1. NbTiC2 (space group No. 160), in the unit cell of TiCrC2: LDA mean density of states in a window of roughly ±0.2 eV centred on EF 0.357 states/eV per atom, average band velocity magnitude at EF 3.909 10⁵ m/s
2. PbGe7 (space group No. 156): MS2 mean density of states in a window of roughly ±0.2 eV centred on EF 0.137 states/eV per atom
3. FeO (space group P42/mmc), on the lattice of CuO: r2SCAN mean density of states in a window of roughly ±0.2 eV centred on EF 0.394 states/eV per atom, average band velocity magnitude at EF 2.383 10⁵ m/s, electron spin polarization in an energy window around EF -81.56 %, largest single-site spin moment (m_max) 3.526 μB [experiment: FeO (Fm-3m): ordered moment = 4.03 μB (for Fe, for the composition Fe₀.₉₉O, at 8 K, by neutron diffraction, on a powder)]
4. Cu2Sc3Mg (space group No. 123): HISS+SOC mean density of states in a window of roughly ±0.2 eV centred on EF 0.464 states/eV per atom
5. PtGe2 (space group Pnnm), -1% biaxial strain in the (001) plane: HSE06 mean density of states in a window of roughly ±0.2 eV centred on EF 0.276 states/eV per atom, strain energy 3.359 meV/atom, avg. in-plane stress (+ = tension) -2.966 GPa
6. Hf5Ga2C3 (space group R-3m): HSE06 mean density of states in a window of roughly ±0.2 eV centred on EF 0.211 states/eV per atom
7. cubic perovskite FeSrO3: vdW-DF mean density of states in a window of roughly ±0.2 eV centred on EF 0.232 states/eV per atom, electron spin polarization in an energy window around EF -23.96 %, largest single-site spin moment (m_max) 2.953 μB [experiment: ordered moment = 2.7 μB (perovskite, for Fe, 77 K, helical spin structure)]
8. TiNiCuAl (space group F-43m), +1% biaxial strain in the (001) plane: SCAN+rVV10 mean density of states in a window of roughly ±0.2 eV centred on EF 0.482 states/eV per atom, average band velocity magnitude at EF 3.402 10⁵ m/s, strain energy 1.494 meV/atom, avg. in-plane stress (+ = tension) 1.938 GPa
9. Ta2Se3 (space group No. 11), (010)-plane biaxial strain: -1%: PBEsol mean density of states in a window of roughly ±0.2 eV centred on EF 0.378 states/eV per atom, strain energy 2.406 meV/atom, avg. in-plane stress (+ = tension) -2.081 GPa
10. AlV2 (space group No. 139): r2SCAN mean density of states in a window of roughly ±0.2 eV centred on EF 0.824 states/eV per atom, average band velocity magnitude at EF 2.993 10⁵ m/s, polarization-averaged intraband plasma energy 4.134 eV, ab-plane unscreened plasma frequency 4.828 eV, intraband plasma energy for polarisation parallel to the c axis 2.159 eV, bulk resistivity × MFP, directional mean 10.61 10⁻¹⁶ Ω m²
11. Al4Ga3Zn (space group No. 44): HSE06 mean density of states in a window of roughly ±0.2 eV centred on EF 0.325 states/eV per atom
12. LaScPt2Zn (space group I-4m2), -3% biaxial strain in the (001) plane: rMS-RPBEl mean density of states in a window of roughly ±0.2 eV centred on EF 0.642 states/eV per atom, strain energy 17.36 meV/atom, avg. in-plane stress (+ = tension) -4.439 GPa
13. BiSbAs2 (space group No. 160), +1% strain applied along the [1-100] axis: r2SCAN+rVV10 mean density of states in a window of roughly ±0.2 eV centred on EF 0.155 states/eV per atom, average band velocity magnitude at EF 4.841 10⁵ m/s, strain energy 0.609 meV/atom, uniaxial normal stress (compression negative) 0.710 GPa
14. YCo2NiB (space group P4/mmm): HSE06 (remark: doubtful: a missing or small moment may come from starting with too little spin, or none) mean density of states in a window of roughly ±0.2 eV centred on EF 0.099 states/eV per atom, GH 85.24 GPa, aggregate Young's modulus Y (VRH) 220.9 GPa, elastic constant C11 351.8 GPa, elastic constant C12 110.7 GPa, elastic constant C13 84.62 GPa
15. NbTa3C2N2 (space group No. 25): LAK mean density of states in a window of roughly ±0.2 eV centred on EF 0.489 states/eV per atom
16. Pt5Ta (space group No. 65), at 4 GPa: r2SCAN mean density of states in a window of roughly ±0.2 eV centred on EF 0.686 states/eV per atom
17. CdCu (space group P-6m2), on the lattice of AuCu: LDA mean density of states in a window of roughly ±0.2 eV centred on EF 0.290 states/eV per atom, average band velocity magnitude at EF 11.91 10⁵ m/s
18. Ni2SrAs2 (space group No. 139): TPSS mean density of states in a window of roughly ±0.2 eV centred on EF 0.625 states/eV per atom
19. PtTe5 (space group Cmmm), at 3 GPa: LDA (VWN) mean density of states in a window of roughly ±0.2 eV centred on EF 0.351 states/eV per atom
20. CuLaCa (space group No. 63): r2SCAN mean density of states in a window of roughly ±0.2 eV centred on EF 0.913 states/eV per atom
21. MoWTaHf (space group No. 47), in the unit cell of TiTaWMo: HSEsol mean density of states in a window of roughly ±0.2 eV centred on EF 0.904 states/eV per atom, average band velocity magnitude at EF 6.403 10⁵ m/s
22. RhPt3Mo4 (space group No. 35): rev-vdW-DF2 mean density of states in a window of roughly ±0.2 eV centred on EF 0.602 states/eV per atom
23. PdCa2 (space group No. 139): WC+SOC (remark: doubtful) mean density of states in a window of roughly ±0.2 eV centred on EF 0.588 states/eV per atom
24. VPdS2 (space group P-6m2): LDA+SOC mean density of states in a window of roughly ±0.2 eV centred on EF 0.511 states/eV per atom, average band velocity magnitude at EF 3.305 10⁵ m/s